[GGA-PBEsol] ScTaPd6 (space group P4/mmm), +1.5% [110] uniaxial strain: atomic volume = 15.2 Å^3/atom
[PBE+U] SrNiAlO4 (space group C2): atomic volume = 14.4 Å^3/atom
[DFT-LDA] MoSeTe (space group P-6m2): bulk elastic modulus = 51 GPa
[PET-OMat-S (machine-learned potential)] tetragonal platinous sulfide: atomic volume = 19.0 Å^3/atom; vs experimental value: volume 18.36 Å³/atom (diffraction)
[PET-OMAD-S (machine-learned potential)] PtCu (space group Cmmm), at a pressure of 12 GPa: ΔH relative to the CsCl structure type = 34.68 meV atom⁻¹
[DFT-LDA] GeSc4Te7 (space group P-3m1): electron band mass = 0.64 m_0
[SevenNet-0 (machine-learned potential)] Pb2HfNbO6 (space group P4/mmm): atomic volume = 14.2 Å^3/atom
[GGA-PBE] rocksalt aluminium nitride, biaxially strained by -0.8% in the (111) plane: calculated direct band gap = 5.958 eV; vs experimental value: AlN (F-43m): smallest direct gap 5.93 eV (film, spectroscopic ellipsometry)
[GGA-PBE] BiNbSe4 (space group Cmmm): ρ = 5.946 g/cm^3, mean NN distance = 2.634 angstrom, cell length a = 9.384 angstrom, lattice parameter b = 9.508 angstrom, lattice parameter c = 3.867 angstrom, average of the 6 shortest interatomic distances from the Bi site = 2.914 angstrom
[PET-OMat-S+D3(BJ) (machine-learned potential)] indium mononitride, [0001]–[1-100] shear strain: +1.2%: energy relative to the unstrained structure = 0.379 meV atom⁻¹, shearing stress = 0.637 GPa
[GGA-PBE] indium monoarsenide (space group P6_3mc), in the unit cell of InSb: mean NN distance = 2.864 angstrom, average of the 4 shortest interatomic distances from the As site = 2.870 angstrom
[rev-vdW-DF2] TiMo2ReS8 (space group P-6m2), [11-20]–[1-100] shear strain: +3%: mean NN distance = 2.404 angstrom, shortest Re–neighbor distance in the first coordination shell = 2.385 angstrom, d_max from Re to its first coordination shell = 2.396 angstrom
[rigid-ion Morse (force field)] Ba2TiSnO6 (space group Fm-3m), -0.8% biaxial strain in the (001) plane: energy relative to the unstrained structure = 1.331 meV atom⁻¹, half-trace of the in-plane stress tensor (compression negative) = -2.025 GPa
[r2SCAN+rVV10] Na3V6N11 (space group P4bm): atomic volume = 13.7 Å^3/atom
[GGA-PBEsol] double perovskite Cs2CuBiCl6 (space group Fm-3m): formation energy = -1.38 eV per atom
[GGA-PBEsol] ordered In0.2Ga0.8As0.4Sb0.6 (space group R3m), biaxially strained by +1% in the (0001) plane: atomic volume = 27.7 Å^3/atom